Calculations on Fr2Li3I2Br3 [C2/m] with DD-PBE0 yield a calculated band gap E_g of 6.29 eV. With rev-vdW-DF2, we obtain for ordered Ta0.5Nb0.5Bi [Pmm2] (biaxial ε_∥ = -2%, (010) plane) a calculated band gap E_g of 0.00 eV. Calculations on SnPt2S2Se4 [C2] with r2SCAN+D3(BJ) yield a calculated band gap E_g of 0.96 eV. With HSE, we obtain for CaMg2P2 [P-3m1] (under uniaxial strain of -3.6% in the [0001] direction) a calculated band gap E_g of 1.85 eV. With DSH, we obtain for Rb3Al2GaBi3H3 [R3] (under uniaxial strain of +3% in the [1-100] direction) a calculated band gap E_g of 0.85 eV. Calculations on vacancy-ordered double perovskite Rb2ZrCl6 [Fm-3m] with RS-DDH yield a calculated band gap E_g of 6.53 eV. Calculations on HfPt2Ga [P63/mmc] with HISS yield a calculated band gap E_g of 0.00 eV. Calculations on Au2PdZn [P4/mmm] with GGA-PBEsol yield a calculated band gap E_g of 0.00 eV. Calculations on GeBi4Te7 [P-3m1] (-1% biaxial strain in the (0001) plane) with r2SCAN+rVV10 yield a calculated band gap E_g of 0.87 eV. Experiment gives unstrained GeBi4Te7 (P-3m1) a band gap of 0.21 eV (electrical resistivity). With HSE, we obtain for LiTiPtIn [F-43m] a calculated band gap E_g of 1.37 eV. Calculations on ordered In0.2Al0.8P [I-4] with SCAN+rVV10 yield a calculated band gap E_g of 1.97 eV. With r²SCAN, we obtain for Cd2GeSiAs3P [P1] a calculated band gap E_g of 0.87 eV. Calculations on Ba2CaCdC4O12 [Pm] with RS-DDH yield a calculated band gap E_g of 7.20 eV. Calculations on ZrSi2CGe2 [Imm2] (biaxial ε_∥ = -1.5%, (100) plane) with AM05 yield a calculated band gap E_g of 0.00 eV. With HISS, we obtain for MgHg3ZnTe5 [R3m] (under 4.5 GPa pressure) a calculated band gap E_g of 1.17 eV. Calculations on MnGaAl2 [I4/mmm] with LDA yield a calculated band gap E_g of 0.00 eV. With GGA-PBEsol, we obtain for Hf2Sn [I4/mcm] (same cell size and shape as Hf2Ge) a calculated band gap E_g of 0.00 eV. Calculations on FeS [P4/nmm] (-1% uniaxial strain along [100]) with rVV10 yield a calculated band gap E_g of 0.00 eV. Experimentally, unstrained FeS (hexagonal troilite, P-62c) has a band gap of 0.04 eV. With HSE06+D3, we obtain for SrZnAsI [R-3m] (same cell size and shape as CaZnAsI) a calculated band gap E_g of 1.51 eV. With HSE, we obtain for NaO2F2 [C2/m] a calculated band gap E_g of 0.00 eV. With HISS+SOC, we obtain for ScCuS2 [R-3m] a calculated band gap E_g of 2.80 eV. Measurements on ScCuS2 (P3m1) find a band gap of 1.8 eV (optical absorption). With N12-SX, we obtain for Ti2SSeTe2 [P3m1] a calculated band gap E_g of 0.00 eV. With rMGGAC, we obtain for As4O2Se3S [P1] a calculated band gap E_g of 0.99 eV. Calculations on Ga3N2Sb [Cm] with GGA-PBEsol yield a calculated band gap E_g of 0.00 eV. Calculations on CaMg3P2N6 [P1] with HSE yield a calculated band gap E_g of 4.78 eV. With HSE06+D3(BJ), we obtain for bismuth telluride bromide [P21/m] a calculated band gap E_g of 1.70 eV. Measurements on BiTeBr (P3m1) find an optical gap of 0.55 eV (E parallel to c). Calculations on ordered NbS0.5Se1.5 [P3m1] with HISS yield a calculated band gap E_g of 0.00 eV. Calculations on BaSr5Ni2O8 [C2] with SOGGA yield a calculated band gap E_g of 0.55 eV. Calculations on Al2AsSb [Pmn21] (at 1.5 GPa) with r²SCAN yield a calculated band gap E_g of 1.07 eV. With LAK, we obtain for CuNiP [F-43m] a calculated band gap E_g of 0.00 eV. Calculations on TCNE [P21/c] (under 0.5 GPa pressure) with HSEsol yield a calculated band gap E_g of 2.93 eV. Calculations on Y3NO3 [R-3m] with EV93 yield a calculated band gap E_g of 2.48 eV.